First-principles data

formula; symmetry; case; method; remark; highest Γ-point phonon frequency [cm^-1]; measured
Ge2SSe; -; two-dimensional structure, biaxial in-plane strain ε = +1%; SevenNet-l3i5 (machine-learned potential); without LO-TO splitting; 267; -
SbInSe2Te; -; two-dimensional structure; GGA-PBE; without LO-TO splitting; 187; -
Hg3STe2; P3m1; -0.75% uniaxial strain along [0001]; PET-OMAD-S (machine-learned potential); without LO-TO splitting; 240; -
rock salt niobium carbide; -; biaxially strained by -4.5% in the (111) plane; MACE-MPA-0 (machine-learned potential); without LO-TO splitting; 503; unstrained NbC (Fm-3m): zone-centre TO phonon 17 THz (zone-centre optical mode, TO and LO not distinguished)
cubic CsPbBr3; Pm-3m; -0.8% uniaxial strain along [111]; GGA-PBEsol; without LO-TO splitting; 92; -
platinum diselenide; -; two-dimensional structure, lattice parameters set to ZrSe2 values; CHGNet 0.3.0 (machine-learned potential); without LO-TO splitting; 149; -
magnesium silicon nitride; P3m1; -; GGA-PBE; without LO-TO splitting; 1024; MgSiN2 (wurtzite-derived orthorhombic, Pna21): highest zone-centre phonon 1026 cm⁻¹ (powder, Raman)
Hf2N2S; P63/mmc; -; PET-OMAD-S (machine-learned potential); without LO-TO splitting; 618; -
Sn2CO2; -; sheet, +3% biaxial strain in its plane; MACE-MPA-0+D3(BJ) (machine-learned potential); without LO-TO splitting; 508; -
HfSiC2; R3m; -; PET-OMat-S (machine-learned potential); without LO-TO splitting; 763; -
WMo; Cmmm; +1.5% biaxial strain in (010), no Poisson relaxation; PET-OMAD-S (machine-learned potential); without LO-TO splitting; 222; -
Be2AsI; P3m1; -; r2SCAN+D3(BJ); without LO-TO splitting; 622; -
TiMoN2; P63/mmc; biaxially strained by -3% in the (0001) plane; PET-OMat-S (machine-learned potential); without LO-TO splitting; 657; -
MnMoCN; P-6m2; -; SevenNet-0 (machine-learned potential); without LO-TO splitting; 650; -
LuGaO3; P63/mmc; biaxially strained by -0.5% in the (0001) plane; GGA-PBEsol; without LO-TO splitting; 698; -
YSc2N3; Immm; -; PET-OMAD-S (machine-learned potential); without LO-TO splitting; 552; -